Computed values

crystal, symmetry, case, theory, remark, bulk elastic modulus [GPa], experiment
ReMn2Cu3Al6, No. 12, -, PET-OMat-S (machine-learned potential), -, 134, -
Hg2SeTe, R3m, -, GGA-PBE, -, 38, -
B20 ruthenium monosilicide, -, -, GGA-PBE, doubtful, 208, -
InAl5P6, Cm, -, PET-OMAD-S (machine-learned potential), -, 79, -
MnCoNi6, No. 123, -, MEAM (force field), -, 186, -
Sr2TiPbO6, Fm-3m, -, WC, -, 153, -
GeCuPF, No. 123, -, GGA-PBEsol, -, 96, -
LiInF4, No. 166, -, PET-MAD-S 1.6+D3(BJ) (machine-learned potential), -, 73, -
Ba (barium metal), No. 225, -, GGA-PBE, -, 8, Ba (Im-3m): bulk modulus = 9.3 GPa (quoted experiment)
PdCu3As2, No. 115, -, MACE-MPA-0 (machine-learned potential), -, 109, -
S2SiO6, No. 14, -, SevenNet-l3i5 (machine-learned potential), -, 38, -
Ca3PbF8, No. 221, -, PBEsol+D3, -, 92, -
Mg2Cd2Se3Te, No. 156, -, DFT-LDA, -, 50, -
SnPb4Ge5, I-4, -, PET-OMAD-S (machine-learned potential), -, 43, -
Ge5C3, No. 215, -, GGA-PBEsol, -, 137, -
Cu5S4Te, Cm, -, PET-MAD-S 1.6 (machine-learned potential), -, 85, -
MnAl (manganese aluminum), No. 221, lattice parameters set to MnFe values, PET-OMat-S (machine-learned potential), -, 259, -
ordered Ta0.25Nb0.75Sb, No. 43, -, MACE-MPA-0+D3(BJ) (machine-learned potential), -, 167, -
PtNi4, No. 166, -, EAM (force field), -, 179, -
CdSnSb2, No. 122, -, GGA-PBEsol, -, 43, -
CdSnO2, I4mm, -, GGA-PBEsol, -, 85, -
GaAs (gallium(III) arsenide), -, lattice parameters set to GaP values, DFT-LDA, -, 123, "unstrained GaAs (F-43m): bulk modulus = 74.66 GPa (298 K, isothermal)"
TiMo, No. 221, -, r²SCAN, -, 180, -
Li2In2SeS3, No. 5, -, PET-MAD-S 1.6 (machine-learned potential), -, 39, -
K2AgCoF6, No. 225, -, PET-OMat-S (machine-learned potential), -, 50, -
Ta3WMo3, R3m, -, PET-OMat-S (machine-learned potential), -, 234, -
cubic perovskite CsCdBr3, Pm-3m, -, r²SCAN, -, 29, -
Co, Fm-3m, -, GGA-PBE, -, 216, bulk modulus = 182 GPa (300 K)
AgCu3Co2Sb2, No. 160, -, MACE-MPA-0 (machine-learned potential), -, 79, -
Y2InGa5, I4/mmm, on the lattice of Y2Al5In, GGA-PBE, -, 68, -
Mn2IrCu, No. 47, -, PET-OMat-S (machine-learned potential), -, 173, -
beta-MnAu, -, -, GGA-PBE, -, 113, -